* tetragonal Rb2MnH5 in P4/mmm: r2SCAN energy above the ground-state hull 16 meV per atom, cohesion energy 2.25 eV per atom, density 2.62 g cm⁻³
* orthorhombic ZnGeAsP in I212121: HSE06 with spin–orbit coupling undoped electrical conductivity over relaxation time at 900 K 0.00054 ×10¹⁸ per Ω m s
* wurtzite gallium monophosphide in P63mc, CB electrons: HSE06 with spin–orbit coupling thermoelectric power at 900 K and a carrier density of 1e+18 cm⁻³ -744 μV/K, thermoelectric power at 900 K and a carrier density of 1e+19 cm⁻³ -546 μV/K, thermoelectric power at 900 K and a carrier density of 1e+20 cm⁻³ -348 μV/K, thermoelectric power at 900 K and a carrier density of 1e+21 cm⁻³ -158 μV/K
* tetragonal SrPt2Ge2 in P4/nmm: r2SCAN (remark: has imaginary modes) most negative vibrational frequency of the lattice -37 cm-1, upper limit of the phonon spectrum 217 cm-1
* BaYAuSe3 in Cmcm, holes: HSE06 with spin–orbit coupling highest power factor normalised by the relaxation time at 300 K 4.6 ×10¹⁰ W/(m K² s), highest power factor normalised by the relaxation time at 600 K 14 ×10¹⁰ W/(m K² s), highest power factor normalised by the relaxation time at 900 K 24 ×10¹⁰ W/(m K² s)
* CuIn5Se8 in F-43m, at 300 K: r²SCAN+rVV10 κL 2.6 W/(m K), isotopically pure lattice thermal conductivity 2.6 W/(m K), lattice thermal conductivity at a grain size of 100 nm 1.4 W/(m K), thermal diffusivity of the lattice 1.6 mm²/s, constant-volume heat capacity 1.59 MJ/(m³ K), anharmonic phonon linewidth as a percentage of phonon frequency (weighted by heat capacity) 3.9
* tetragonal CaNi2As2 in I4/mmm: r2SCAN phonon energy at 50% accumulation of the 77 K electrical resistivity 7.8 meV
* triclinic Al11O15N in P1, at 600 K: r2SCAN median mean free path of heat carriers 47 nm, median vg of heat-carrying phonons 6.2 km/s, median phonon lifetime (heat-carrying modes) 6.4 ps
* rock salt lanthanum monotelluride: PBEsol with spin–orbit coupling phonon energy at 50% accumulation of the 77 K electrical resistivity 8.9 meV
* orthorhombic Sb2O2(SO4) in P21212, hole transport: r²SCAN with spin–orbit coupling thermoelectric power at 900 K and a carrier density of 1e+18 cm⁻³ 789 μV/K, thermoelectric power at 900 K and a carrier density of 1e+19 cm⁻³ 590 μV/K, thermoelectric power at 900 K and a carrier density of 1e+20 cm⁻³ 392 μV/K, thermoelectric power at 900 K and a carrier density of 1e+21 cm⁻³ 191 μV/K
* tetragonal LaNb4O6 in P4/mmm: r2SCAN (remark: In frozen waves, with the same functional and other k-points, the mode nearest to the one at 116 cm⁻¹ lies at 137, so that frequency is doubtful) bulk modulus B 214 GPa
* monoclinic BaTi(AsO4)2 in C2/m: r2SCAN highest LO frequency of the IR-active modes 962 cm-1
* hexagonal PrPdP in P63/mmc, CB electrons: HSE06 thermoelectric power at 300 K and a carrier density of 1e+18 cm⁻³ -8 μV/K, thermoelectric power at 300 K and a carrier density of 1e+19 cm⁻³ -8 μV/K, thermoelectric power at 300 K and a carrier density of 1e+20 cm⁻³ -8 μV/K, thermoelectric power at 300 K and a carrier density of 1e+21 cm⁻³ -11 μV/K
* monoclinic ordered GeSe0.8S0.2 in C2/m, CB electrons: HSE06 with spin–orbit coupling max. power factor/τ (Seebeck magnitude ≥ 100 μV/K, T = 300 K) 10 ×10¹⁰ W/(m K² s), max. power factor/τ (Seebeck magnitude ≥ 100 μV/K, T = 600 K) 42 ×10¹⁰ W/(m K² s)
* trigonal lithium silicofluoride in P321: r2SCAN mass-specific isochoric heat capacity at 298 K 1.07 kJ/(kg K)
* cubic rubidium hexafluoronickelate(IV) in Fm-3m: r²SCAN+U ΔEf -2.42 eV per atom
* Ca3MoO6 in P21/c: r2SCAN NN Mo–O separation 1.91 angstrom, NN Ca–O separation 2.27 angstrom
* La2Hf2O5S2 in I4/mmm, at 300 K: r2SCAN a-axis κph within one 100 nm crystallite 7.5 W/(m K), b-axis κph within one 100 nm crystallite 7.5 W/(m K), lattice thermal conductivity κL of an individual 100 nm crystallite along the c axis 2.3 W/(m K)
* orthorhombic holmium tritelluride in Cmcm: r²SCAN with spin–orbit coupling (remark: The undoped crystal's own electrons and holes change the coefficient by 10 μV/K or more up to 10²¹ per cm³ at 300 K, up to 10²¹ at 600 K and up to 10²¹ at 900 K, and the second set's often at heavier doping and lower temperature too. Those values, of which some even have their sign reversed, hang on the overlap, and on giving electrons and holes the same relaxation time. r2SCAN can close a real gap) intrinsic electrical conductivity in the c direction divided by the relaxation time at 300 K 1100 ×10¹⁸ per Ω m s, intrinsic electrical conductivity in the c direction divided by the relaxation time at 600 K 1100 ×10¹⁸ per Ω m s, intrinsic electrical conductivity in the c direction divided by the relaxation time at 900 K 1100 ×10¹⁸ per Ω m s
* Cs2LiNbS4 in P-1: r²SCAN+rVV10 average volume per atom 30.4 Å³ per atom [measured: volume = 30.37 Å³/atom (diffraction)]
* SeS in P1: r²SCAN with spin–orbit coupling undoped electrical conductivity over relaxation time at 900 K 0.00085 ×10¹⁸ per Ω m s
* monoclinic strontium selenite in P21/m, CB electrons: HSE06 with spin–orbit coupling thermoelectric power at 600 K and a carrier density of 1e+18 cm⁻³ -715 μV/K, thermoelectric power at 600 K and a carrier density of 1e+19 cm⁻³ -517 μV/K, thermoelectric power at 600 K and a carrier density of 1e+20 cm⁻³ -322 μV/K, thermoelectric power at 600 K and a carrier density of 1e+21 cm⁻³ -142 μV/K
* tetragonal HgBeTe2 in I-42d: r2SCAN powder SHG coefficient 79.7 pm/V, largest nonlinear optical coefficient d with fundamental and second harmonic polarised in the same direction 109 pm/V, Miller's delta 0.132 pm/V
* monoclinic YAgW2O8 in C2/m, CB electrons: r²SCAN with spin–orbit coupling thermoelectric power at 300 K and a carrier density of 1e+18 cm⁻³ -716 μV/K, thermoelectric power at 300 K and a carrier density of 1e+19 cm⁻³ -517 μV/K, thermoelectric power at 300 K and a carrier density of 1e+20 cm⁻³ -320 μV/K, thermoelectric power at 300 K and a carrier density of 1e+21 cm⁻³ -124 μV/K